| Formula | Symmetry | Method | Formation energy from the elements [eV atom⁻¹] | experimental value |
|---|---|---|---|---|
| triclinic C17H15NO2 | P-1 | r2SCAN+rVV10 | -0.11 | - |
| monoclinic La4PdSe3 | P2/c | r2SCAN+rVV10 | -1.87 | - |
| Fe2TiO5 | Cmcm | r2SCAN+U | -2.27 | formation enthalpy -1753.5 kJ/mol (pseudobrookite, 298 K) |
| wurtzite HgSe | P63mc | r2SCAN+rVV10 | -0.23 | HgSe (F-43m): formation enthalpy -0.225 eV/atom (298 K) |
| tetragonal BaCe2AgS5 | I4/mcm | r²SCAN | -1.94 | - |
| Gd3AmZr4O14 | R-3m | r²SCAN | -3.69 | - |
| tetragonal Hf5Mn4Co | P4/mmm | r²SCAN | -0.09 | - |
| trigonal BiTeAt | P3m1 | r2SCAN+rVV10 | -0.34 | - |
| monoclinic Ba2Pd6AlSn | C2/m | r²SCAN | -0.65 | - |
| hexagonal Hf3Ti3CoAs2 | P-62m | r²SCAN | -0.75 | - |
| cubic Rb2FeNpO6 | Fm-3m | r2SCAN+U | -2.15 | - |
| tetragonal LaMgIrSi2 | I-4m2 | r²SCAN | -0.77 | - |
| MoCrB3 | Cmcm | r²SCAN | -0.38 | - |
| monoclinic MoTe2 | C2/m | r2SCAN+rVV10 | -0.29 | MoTe2 (P21/m): formation enthalpy -84 kJ/mol, or -0.2902 eV/atom (powder, 298.15 K, quoted from O'Hare and Hope) |
| monoclinic KCeVO5 | C2/c | r²SCAN | -2.94 | - |
| monoclinic Sr2CaYS4 | P2/m | r²SCAN | -2.39 | - |
| tetragonal Ti6Sn2O | I4/mmm | r²SCAN | -0.88 | - |
| orthorhombic HfZrP2S2 | Imm2 | r²SCAN | -1.45 | - |
| cubic FeSn2 | Fm-3m | r²SCAN | 0.21 | - |
| Ba4AmRu3O12 | C2/m | r²SCAN | -2.31 | - |
| orthorhombic Pt5Ag3 | Amm2 | r²SCAN | -0.04 | - |
| cubic Ho2(CO3)3 | I213 | r²SCAN | -2.45 | - |
| orthorhombic LuNiSn | Pnma | r²SCAN | -0.66 | - |
| tetragonal KLiAgPS4 | I-4 | r²SCAN | -0.87 | - |